{"compound": "Li2 Mg1", "space_group": "Cmcm", "system": "(100) slab, thickness t = 7.3 Å", "method": "PBE", "surface energy [J m-2]": 0.60}
{"compound": "S1 Se5 Sn3", "space_group": "Cm", "method": "PBE+D3(BJ)", "volume per atom [A^3/atom]": 25.1}
{"compound": "Cu1 S3 Ta1", "space_group": "Pnma", "system": "Nb at the Ta position, substituted fraction x = 1/8", "method": "r2SCAN", "ΔE_sub [eV]": 0.08}
{"compound": "MgCdZnHgTe4", "space_group": "Aem2", "method": "PET-MAD-S 1.6 (machine-learned potential)", "volume per atom [A^3/atom]": 33.1}
{"compound": "Ge2 Mo1 Si2 Ta1", "system": "(100)-oriented film, ~8 Å thick, indexed on the ordered crystal's axes, outermost Ge replaced by Ti", "method": "SCAN", "electron work function [eV]": 3.42}
{"compound": "strontium magnesium tungstate (Sr₂MgWO₆)", "space_group": "I4/m", "system": "(100) slab, thickness t = 8.4 Å", "method": "PBE", "surface energy [J m-2]": 1.21}
{"compound": "Bi2 K1", "space_group": "Fd3̄m", "system": "neutral Bi vacancy, 24-atom supercell", "method": "PBEsol", "remark": "doubtful: the k-mesh, or the interpolation on it, may be too coarse", "density of states within about 0.4 eV of the Fermi energy [states/eV per atom]": 0.284}
{"compound": "TiZrC2", "space_group": "P4/mmm", "system": "(110) surface, 6.8 Å film", "method": "PW91", "remark": "doubtful: it includes the strain energy of another functional's geometry", "surface energy [J m-2]": 1.59}
{"compound": "BiSbSeTe2", "system": "Si substituting for Sb in a sheet, 1 in 4", "method": "LAK", "remark": "doubtful", "electron affinity [eV]": 4.41}
{"compound": "P1 S3 Zn1", "space_group": "C2/m", "system": "ultrathin sheet, 1-layer slab", "method": "HSE06@PBE", "electron affinity [eV]": 3.34}
{"compound": "Au2 In3 Sn1", "space_group": "R3m", "system": "(112̄0) slab, thickness t = 9.3 Å", "method": "PBE", "electron work function [eV]": 4.21}
{"compound": "Cr3Si-type Nb₃Pt", "system": "neutral Nb vacancy, supercell size: 32 atoms, chemical potential limit: Nb-rich", "method": "PBEsol", "defect formation enthalpy ΔHf [eV]": 2.43}
{"compound": "Fe1 Ni1", "system": "(101)-oriented film, thickness ≈ 10 Å, Mn substituted for the outermost Fe", "method": "PBEsol", "calculated Eg [eV]": 0.00}
{"compound": "As1 In2 P1", "space_group": "P3m1", "system": "(112̄0) slab, thickness t = 8.4 Å", "method": "PBEsol", "valence band maximum below the vacuum level [eV]": 5.25}
{"compound": "Co1 Si1 V1", "space_group": "F4̄3m", "method": "LDA", "remark": "doubtful: it includes the strain energy of another functional's geometry", "heat of formation [eV/atom]": -0.64}
{"compound": "Au1 Pd1", "space_group": "R3̄m", "system": "(101̄0) slab, thickness t = 6.5 Å", "method": "PBEsol", "density of states within about 0.2 eV of the Fermi energy [states/eV per atom]": 0.963}
{"compound": "Ge2 Ni1 Pt1", "space_group": "Pmc2₁", "method": "PBEsol", "heat of formation [eV/atom]": -0.44}
{"compound": "In1 N2 Sc1", "space_group": "C2/m", "method": "PBE", "lowest optical-branch frequency at the BZ center (negative for an imaginary mode) [cm⁻¹]": 120.5}
{"compound": "Si1 V1 Zr1", "space_group": "P4/nmm", "method": "PET-MAD-S 1.6 (machine-learned potential)", "heat of formation [eV/atom]": -0.81}
{"compound": "B2 nickel monoaluminide", "space_group": "Pm3̄m", "measured": "volume 11.96 Å³/atom (diffraction)", "method": "MEAM (force field)", "volume per atom [A^3/atom]": 11.9}
{"compound": "CoSbS", "space_group": "P213", "system": "(001) surface, 5.8 Å film", "method": "PBE", "surface energy [J m-2]": 0.70}
{"compound": "C1 N2 Ta3", "space_group": "Ama2", "system": "(010) slab, thickness t = 4.5 Å", "method": "PET-OMat-S (machine-learned potential)", "surface energy [J m-2]": 2.99}
{"compound": "Al3 Pt2", "space_group": "P3̄m1", "system": "(101̄0) slab, thickness t = 11.0 Å", "method": "PBEsol", "electron work function [eV]": 4.74}
{"compound": "As4 Cd1 Ge2 Zn1", "space_group": "I4̄", "method": "r2SCAN", "volume per atom [A^3/atom]": 23.8}
{"compound": "ε-iron", "system": "(112̄0) slab, thickness t = 6.1 Å", "measured": "Fe (α (bcc), Im-3m): mean surface energy 2.2 J/m²", "method": "PBEsol", "remark": "doubtful", "surface energy [J m-2]": 4.13}
{"compound": "Al2 La1 O6 Sc1", "space_group": "Imm2", "system": "(100) slab, thickness t = 10.7 Å", "method": "MACE-MPA-0+D3(BJ) (machine-learned potential)", "remark": "doubtful: the cells may differ in a second way, such as a distortion that only some of them made, so their differences needn't come from the stated change", "surface energy [J m-2]": 1.47}
{"compound": "SrGaGeH", "space_group": "P3m1", "system": "Bi substituting for Sr, 1 in 9", "method": "PBE", "remark": "doubtful: it includes the strain energy of another functional's geometry", "ΔE_sub [eV]": 3.75}
{"compound": "P2 Ta1 V1", "space_group": "Imm2", "method": "PBE", "Voigt–Reuss–Hill shear modulus [GPa]": 112.0, "VRH Young's modulus [GPa]": 280.3}
{"compound": "zinc-blende CdSe", "space_group": "F-43m", "measured": "CdSe (P63mc): volume 28.05 Å³/atom (diffraction)", "method": "PBEsol", "volume per atom [A^3/atom]": 28.2}
{"compound": "Ag3 Cd1", "space_group": "P6₃/mmc", "system": "(0001) slab, thickness t = 9.6 Å", "method": "PBEsol", "average nearest-neighbor distance [Å]": 2.880, "separation of the film's two opposite outermost atomic planes [Å]": 7.365, "minimum atomic pair distance r_min [Å]": 2.869}
{"compound": "Co1 Ni1 Ru2 Si8", "space_group": "C2/m", "method": "AM05", "density of states within about 0.4 eV of the Fermi energy [states/eV per atom]": 0.231}
{"compound": "boron nitride (BN)", "space_group": "F4̄3m", "system": "(110) slab, thickness t = 7.6 Å", "method": "r2SCAN", "average nearest-neighbor distance [Å]": 1.510, "separation of the film's two opposite outermost atomic planes [Å]": 6.375, "minimum atomic pair distance r_min [Å]": 1.453}